| compound | symmetry | system | functional | remark | highest optical phonon frequency at Γ [1/cm] | measured |
|---|---|---|---|---|---|---|
| FeCoPtNi | Pmmm | - | EAM (force field) | without LO-TO splitting | 278 | - |
| WTe<sub>2</sub> | - | ultrathin sheet, in-plane ε<sub>xx</sub> = ε<sub>yy</sub> = -1% | PET-OMAD-S (machine-learned potential) | without LO-TO splitting | 247 | - |
| Hg3S2Se | P31m | - | Stillinger-Weber (force field) | without LO-TO splitting | 343 | - |
| Mg2AsF | R3m | - | PBE | without LO-TO splitting | 383 | - |
| Ba2ZrTiO6 | P4/mmm | +0.5% biaxial strain in the (100) plane | PBEsol | without LO-TO splitting | 678 | - |
| WC-type NbN | P-6m2 | - | r2SCAN | without LO-TO splitting | 534 | - |
| WMoSe4 | - | sheet, +1.5% uniaxial strain in its plane, at right angles to a shortest lattice vector | PBE | without LO-TO splitting | 331 | - |
| ScGaAl<sub>2</sub>O<sub>6</sub> | R3 | ε<sub>biax</sub> = +1.5% in the (0001) plane | PBE | without LO-TO splitting | 656 | - |
| WTiSSe3 | P3m1 | - | GFN1-xTB (tight binding) | without LO-TO splitting | 333 | - |
| ordered InAs<sub>0.25</sub>Sb<sub>0.75</sub> | P-4m2 | under 2 GPa | PET-OMAD-S (machine-learned potential) | without LO-TO splitting | 208 | - |
| CdCl<sub>2</sub> | R-3m | - | LDA | without LO-TO splitting | 234 | - |
| MgSnP2 | I-42d | - | PBE | without LO-TO splitting | 350 | - |
| ScNbO4 | Cmmm | +1.5% uniaxial strain along [100] | MACE-MPA-0 (machine-learned potential) | without LO-TO splitting | 725 | - |
| AgCoAl | R3m | - | SevenNet-l3i5 (machine-learned potential) | without LO-TO splitting | 404 | - |
| Ga2AlAs3 | Imm2 | +4.5% biaxial strain in the (001) plane | GFN1-xTB (tight binding) | without LO-TO splitting | 296 | - |
| zinc-blende SiC | - | under 10 GPa | PBE | without LO-TO splitting | 816 | SiC (3C (zinc blende), F-43m) at ambient pressure: highest zone-centre phonon = 797.5 cm⁻¹ (292 K, FTIR reflectance) |
| In<sub>3</sub>PAs<sub>2</sub> | P3m1 | - | GFN1-xTB (tight binding) | without LO-TO splitting | 332 | - |
| Li2SrSnS4 | I-42m | at 3 GPa | r2SCAN | without LO-TO splitting | 399 | - |
| In<sub>2</sub>NSb | P-4m2 | - | LDA | without LO-TO splitting | 453 | - |
| CdAl<sub>2</sub>SnO<sub>6</sub> | P-6m2 | - | MACE-MPA-0 (machine-learned potential) | without LO-TO splitting | 705 | - |
| ordered Mg<sub>0.5</sub>Cd<sub>0.5</sub>S<sub>0.5</sub>Se<sub>0.5</sub> | R3m | - | vdW-DF | without LO-TO splitting | 325 | - |
| ilmenite-type ZnSnO3 | R-3 | +2% biaxial strain in the (0001) plane | rigid-ion Morse (force field) | without LO-TO splitting | 736 | - |
| ordered Sn<sub>0.5</sub>Ge<sub>0.5</sub>O<sub>2</sub> | Cmmm | (001) plane strained biaxially by +2%, remaining dimensions unchanged | PET-OMat-S (machine-learned potential) | without LO-TO splitting | 689 | - |
| SnGe<sub>11</sub> | P3m1 | - | GFN1-xTB (tight binding) | without LO-TO splitting | 242 | - |
| Al<sub>3</sub>PAs<sub>2</sub> | P3m1 | - | MACE-MPA-0 (machine-learned potential) | without LO-TO splitting | 407 | - |
| NbSe2 | - | sheet | GFN1-xTB (tight binding) | without LO-TO splitting | 266 | - |
| SiO<sub>2</sub> | P2<sub>1</sub>3 | - | PBE | without LO-TO splitting | 1205 | SiO2 (rutile (stishovite), P42/mnm): highest zone-centre phonon = 967 cm⁻¹ (Raman scattering) |
| Al<sub>2</sub>O<sub>3</sub> | R3m | - | rigid-ion Morse (force field) | without LO-TO splitting | 883 | Al2O3 (corundum, R-3c): highest zone-centre phonon = 751 cm⁻¹ (ceramic, Raman backscattering) |
| VS<sub>2</sub> | - | ultrathin sheet | PBE | without LO-TO splitting | 433 | - |
| wurtzite GaN | P63mc | +4.5% biaxial strain in the (0001) plane, other dimensions held | PBE | without LO-TO splitting | 604 | unstrained GaN (P63mc): highest zone-centre phonon = 692 cm⁻¹ (300 K, inelastic x-ray scattering) |
| AlGa<sub>2</sub>PAs<sub>2</sub> | Imm2 | - | PET-OMat-S (machine-learned potential) | without LO-TO splitting | 403 | - |
| B<sub>2</sub>NP | P3m1 | - | PET-MAD-S 1.6 (machine-learned potential) | without LO-TO splitting | 1001 | - |